| crystal | symmetry | case | method | remark | result | measured |
|---|---|---|---|---|---|---|
| BaMgSTe | R3m | - | GLLB-SC | - | hole conductivity effective mass (directional harmonic mean) 0.564 m_e | - |
| BC8 Si | - | - | PBEsol | - | bulk modulus 92 GPa | bulk modulus = 117 GPa (Si-III (bc8), pressure derivative fixed at 5, compression) |
| PtInAl | F-43m | +2.4% (001) biaxial strain | PBEsol | without LO-TO splitting | highest phonon wavenumber at q = 0 (without LO–TO splitting) 237 1/cm | - |
| NbSi4CGe4 | R3m | - | MACE-MPA-0 (machine-learned potential) | - | lowest ω_opt(Γ) (< 0 if imaginary) 32.93 1/cm | - |
| BiSbTe3 | Cm | - | PBE+D3(BJ) | - | E_f -0.12 eV/atom | - |
| SrMg2CO | P3m1 | - | SevenNet-l3i5 (machine-learned potential) | without LO-TO splitting | highest phonon wavenumber at q = 0 (without LO–TO splitting) 555 1/cm | - |
| BaW6O18 | P6mm | -3% (0001) biaxial strain | PBEsol | - | strain along the (0001) plane normal 0.311 % | - |
| TaAs | I4_1md | -1.5% (110) biaxial strain | PBEsol | - | a 3.418 Å; lattice parameter c 11.43 Å; volumetric mass density 12.73 g/cc; nearest-neighbor distance averaged over all atoms 2.565 Å; smallest first-neighbour distance of arsenic 2.565 Å; largest As–ligand distance in the first coordination shell 2.614 Å | unstrained TaAs (I41md): a = 3.431, c = 11.625 Å |
| Mn2Sb2Te5 | P-3m1 | [1-100], [0001] shear strain component = +1.5% | HSEsol | - | maximum site-projected spin moment 4.485 μB | - |
| cubic BaF2 | - | - | CHGNet 0.3.0 (machine-learned potential) | - | volume 20.6 Å^3/atom | volume = 19.86 Å³/atom (diffraction) |
| SnSi2O6 | C222 | at 12 GPa | PBE | - | volume 11.9 Å^3/atom | - |
| CsRb3I2Br2 | I4/mmm | - | LDA | - | C33 42.39 GPa; C44 2.75 GPa; ν_VRH 0.319; longitudinal wave velocity of the polycrystalline aggregate 2.553 km/s; polycrystalline transverse sound velocity 1.315 km/s; elastic Debye temperature θD 124.8 K | - |